compound & symmetry & system & theory & remark & result & experimental value \\
\hline
Al4TaTi & Cmcm & - & GGA-PBEsol & without LO-TO splitting & maximum zone-center phonon frequency (no LO-TO splitting) 368 1/cm & - \\
Cr2NbSe6 & C2/m & freestanding sheet, thickness 1 layer & HISS & - & net magnetization 0.6 μB per atom & - \\
Sr2Zn3 & Cmce & (110)-oriented surface, film thickness 5.0 Å & GGA-PBEsol & - & surface energy γ 0.6 J m⁻² & - \\
CsSeTeTi & Cc & - & r2SCAN+rVV10 & - & net magnetization 0.2 μB per atom & - \\
N7Sc6Y & Immm & neutral V_Sc (site 2 of 3), 28-atom supercell & r²SCAN & - & mean outward displacement of first-shell atoms from the defect site 0.143 angstrom; maximum displacement of a host atom from its unrelaxed position 0.155 angstrom & - \\
Al5Co2Ni2Pt & - & slab model of the (101) surface, thickness: approx. 8 Å, indexing: ordered cell, substitution: Cu for outermost Al & r²SCAN & - & DOS within ~0.2 eV of EF 0.390 states/eV per atom; spin polarization around the Fermi energy -5.58 %; largest local spin magnetic moment μ_spin 1.833 μ_B & - \\
kesterite-type Cu2GeTe4Zn & - & Cd_Cu (site 2 of 2), doped with 10% cadmium & GGA-PBEsol & - & reflectance (589 nm) 36.32 %; refractive index at a wavelength of 589 nm 3.669; k (589 nm) 1.117; refractive index at a wavelength of 193 nm 1.353; k (193 nm) 2.234 & - \\
Al2Mg2S2Se3 & P-3m1 & freestanding sheet, thickness 1 layer & rMGGAC & - & VBM depth below vacuum 5.2 eV & - \\
CuPdSc & Cmcm & - & GGA-PBEsol & without LO-TO splitting & maximum zone-center phonon frequency (no LO-TO splitting) 246 1/cm & - \\
wolframite-type MgMoO4 & - & Hf_Mo, 1-in-4 replacement & DD-r2SCANH & doubtful & theoretical widest gap in the density of states around EF 2.747 eV & MgMoO4 (C2/m): optical gap 4.97 eV (the energy at which the edge's Urbach tails converge, from 100 to 500 K, by optical absorption, on a single crystal) \\
TiBi4 & C2/c & - & PET-MAD-S 1.6 (machine-learned potential) & without LO-TO splitting & maximum zone-center phonon frequency (no LO-TO splitting) 239 1/cm & - \\
GeSi11 & R3 & neutral Si_Ge, 48-atom supercell & HSE & - & theoretical widest gap in the density of states around EF 0.950 eV; theoretical ε(lowest unoccupied) − ε(highest occupied) 0.950 eV & - \\
C2CoLa & Cc & Mn_Co, 1-in-8 replacement & r2SCAN+rVV10 & doubtful: the moment doesn't fit the electron count, so bands are partly filled on this k-mesh & total spin moment ms of the cell 2.21 μ_B; largest local spin magnetic moment μ_spin 2.592 μ_B & - \\
Ge2MnVZr2 & P-4m2 & (001)-oriented surface, film thickness 21.2 Å & LDA & - & E_vac − EF 3.4 eV & - \\
H6Mg2Sr & P-31m & - & PET-OMat-S+D3(BJ) (machine-learned potential) & - & G_Hill 19.88 GPa; Young's modulus (Voigt–Reuss–Hill average) 50.88 GPa; C11 74.53 GPa; C12 26.42 GPa; C13 23.57 GPa; C33 54.47 GPa & - \\
AgCa2Ge4Pt3 & P-4m2 & neutral V_Pt (5-fold site), 30-atom supercell & TASK & - & DOS within ~0.4 eV of EF 0.386 states/eV per atom & - \\
Al3C4Y5 & P4/mbm & B_C (next to 2 Al), doped with 6.25% boron & BEEF-vdW & - & DOS within ~0.4 eV of EF 0.326 states/eV per atom & - \\
MgHg4SeTe4 & Imm2 & (100) surface, 4.6 Å film & AM05 & - & VBM depth below vacuum 5.2 eV & - \\
Ru2Te3 & R-3 & - & HSE & - & volume 22 Å^3/atom & - \\
C3N4Nb4Ta3 & P3m1 & - & MS-B86bl & doubtful: it includes the strain energy of another functional's geometry & ΔHf -0.7 eV per atom & - \\
Cu2Ta3 & I4/mmm & - & HSE & - & DOS within ~0.4 eV of EF 0.415 states/eV per atom & - \\
Ga4In4Se7Te & Pm & Pb_In (site 1 of 4), doped with 12.5% lead & r2SCAN+D3(BJ) & - & unit-cell edge length a 6.852 angstrom; unit cell dimension b 3.943 angstrom; c lattice constant 16.68 angstrom; avg. dopant–NN distance (4 neighbors) 2.809 angstrom; ΔV_atom/V_atom 1.144 % & - \\
LaMgY & I4mm & - & GGA-PBEsol & - & DOS within ~0.4 eV of EF 1.168 states/eV per atom & - \\
CN4Ti5 & I4/mmm & (110)-oriented surface, film thickness 6.3 Å & r²SCAN & - & E_vac − EF 3.0 eV & - \\
CaIrO3 & Cmcm & Ga_Ir, 1-in-6 replacement & HSE & - & DOS within ~0.4 eV of EF 0.208 states/eV per atom & - \\
Fe2Si & P-3m1 & - & SOGGA & - & theoretical band gap 0.0 eV & - \\
HfNi4Pt & F-43m & Co_Pt, 1-in-4 replacement & BEEF-vdW & doubtful: the run may have ended in a false, metastable or unconverged electronic or spin state & DOS within ~0.4 eV of EF 1.319 states/eV per atom; total spin moment ms of the cell 0.002 μ_B; largest local spin magnetic moment μ_spin 0.000 μ_B & - \\
CsCl-type BaTe & - & As_Te, 1-in-16 replacement & r2SCAN+D3(BJ) & doubtful: the moment doesn't fit the electron count, so bands are partly filled on this k-mesh & total spin moment ms of the cell 0.778 μ_B; largest local spin magnetic moment μ_spin 0.394 μ_B & - \\
GeI3In & Cmcm & Pb_In, 1-in-6 replacement & GGA-PBEsol & doubtful & total spin moment ms of the cell 0.422 μ_B; largest local spin magnetic moment μ_spin 0.038 μ_B & - \\
Al5InSb6 & P31m & - & GGA-PBEsol & - & ΔHf -0.1 eV per atom & - \\
Mo2NbW & F-43m & Zr_W, 1-in-8 replacement & r2SCAN+SOC & - & substitution energy 0.5 eV & - \\
Br4Cl2Cs2Po & I4/mmm & (101)-oriented surface, film thickness 6.3 Å & HSE & - & mean nearest-neighbor separation 2.895 angstrom; slab thickness d between the centres of the outermost atoms 3.261 angstrom; shortest nearest-neighbor distance 2.611 angstrom & - \\